First-principles data

With DFT-PBE, we obtain for cubic NpPd$_3$ (Pm$\bar{3}$m, No. 221) a computed band gap E$_g$ of 0.00 eV.

Calculations on tetragonal SrFeH$_8$ (P4/nmm, No. 129) with hybrid DFT (HSE06) yield a computed band gap E$_g$ of 3.89 eV.

With HSEsol, we obtain for defect chalcopyrite cadmium thiogallate a computed band gap E$_g$ of 3.30 eV. In experiments on it, the band gap is 3.44 eV.

With hybrid DFT (HSE06), we obtain for tetragonal calcium selenogallate (I$\bar{4}$, No. 82) a computed band gap E$_g$ of 3.07 eV.

With hybrid DFT (HSE06), we obtain for Bi2ZnTiO6 (I4mm) a computed band gap E$_g$ of 2.73 eV.

With hybrid DFT (HSE06), we obtain for Sr3Co(CN)3 (P63/m) a computed band gap E$_g$ of 1.69 eV.

Calculations on tetragonal Ag$_2$SrSiS$_4$ (I$\bar{4}$2m, No. 121) with an optimally tuned hybrid with spin-orbit coupling yield a computed band gap E$_g$ of 2.24 eV. Experimentally, it has a band gap of 2.08 eV (tetragonal).

Calculations on monoclinic BrClO$_4$ (P2$_1$, No. 4) with r2SCAN+D4 yield a computed band gap E$_g$ of 3.03 eV.